Simulation summary

formula & space group & case & expt. & method & result \\
\hline
MnF & #62 & - & - & DFT-PBE & enthalpy of formation -1.30 eV atom⁻¹ \\
ReRbF5 & #123 & - & - & DFT (r2SCAN) & largest atomic magnetic moment 1.42 μB; μ_0M_s 0.00 T; energy of the lowest non-ferromagnetic order relative to the ferromagnetic state -75 meV per magnetic atom \\
VLi3O4 & #74 & spin-unpolarized & VLi3O4 (Pmn21): optical gap = 3.87 eV (single crystal, UV-visible transmission edge) & r2SCAN+U & calculated bandgap energy 4.18 eV \\
LaNiGa2 & Cmmm & - & - & r2SCAN+rVV10 & mean atomic volume 19.5 Å3/atom \\
Ca2BN5 & #166 & - & - & DFT-PBE & calculated minimum direct band gap 2.77 eV \\
PdBrCl & P3m1 & - & - & r2SCAN+rVV10 & enthalpy of formation -0.53 eV atom⁻¹ \\
scheelite-type MoSrO4 & - & - & density = 4.662 g/cm³ (298 K) & DFT (r2SCAN) & theoretical density 4.69 g/cm³; E_coh per atom 5.90 eV atom⁻¹ \\
CuNi3As2Se2 & #164 & - & - & DFT (r2SCAN) & shear modulus of elasticity 31 GPa; Young's modulus (Y) 85 GPa \\
Bi3GaCs6 & #11 & - & - & hybrid DFT (HSE06) & calculated bandgap energy 0.68 eV \\
W8CsO24 & #115 & - & - & DFT (r2SCAN) & theoretical density 6.09 g/cm³; E_coh per atom 6.31 eV atom⁻¹; DOS at the Fermi level 0.247 per eV per atom \\
Mg2RbSe2Br & #26 & - & - & r2SCANh & total magnetic moment per atom 0.00 Bohr magnetons per atom \\
VPS3 & R-3 & double counting: following, kelvin: 600 & - & PBEsol+DMFT at 600 K, paramagnetic & gap in the paramagnetic DMFT spectral function 1.5 eV; largest dynamically screened local magnetic moment along a single axis in the paramagnetic phase (DMFT) 2.9 μB; maximum DMFT instantaneous local moment √⟨m_z²⟩ 3.04 μB \\